DFT results

Compound; Space group; Functional; ΔHf [eV per atom]; measured
Nd₂PmPa₃O₁₂; No. 70; DFT-r2SCAN; -3.94; -
MnFe₅Ge₃; No. 162; DFT-r2SCAN; 0.01; -
Ra₃BaSrO(O₂)₄; No. 129; DFT-r2SCAN; -2.11; -
Ni₃Ga₄Ge₃; No. 229; DFT-r2SCAN; -0.10; -
Co₃Ni₂BeGe₃; No. 194; DFT-r2SCAN; -0.09; -
La₅B₄N₉; No. 57; DFT-r2SCAN; -1.57; -
Cd2(PO4)F; Pnnm; DFT-HSE06; -1.98; -
Ca₈Ga₁₂O₂₅(O₂); No. 160; HSEsol; -2.37; -
Ti3Te7; Pmmn; r²SCAN+D4; -0.70; -
K15O8; F-43m; DFT-r2SCAN; -1.13; -
Ba4Pm2Cu5TaO14; P4/mbm; DFT-r2SCAN; -2.40; -
Mg₂CdZn₂S₅; No. 4; DFT-r2SCAN; -1.21; -
CsLi₂I₃; No. 63; r²SCAN+rVV10; -1.51; -
Cs3Ti2ON3; Pnma; DFT-r2SCAN; -1.33; -
LiMn₂As; No. 115; DFT-r2SCAN; -0.19; -
AgHg₃; No. 63; revTPSS; 0.05; -
Cu3Au-type MnPt₃; -; DFT-r2SCAN; -0.52; -
Sr₃PbN; No. 221; DFT-r2SCAN; -0.76; -
beta-CrPO4; Cmcm; DFT-r2SCAN; -2.42; -
Zn3Ga2Al4Se12; C2; r²SCAN+rVV10; -0.88; -
Y₃Ge₂Si; No. 63; DFT-r2SCAN; -0.95; -
CaSnTe₂; No. 63; HSE06+D3; -1.05; -
Nb₃RuPtB₄; No. 59; DFT-PBEsol; -0.67; -
MgTe (magnesium telluride); No. 148; r²SCAN+rVV10; -0.93; MgTe (P63mc): formation enthalpy = -208 kJ/mol (powder, tabulated experimental enthalpy)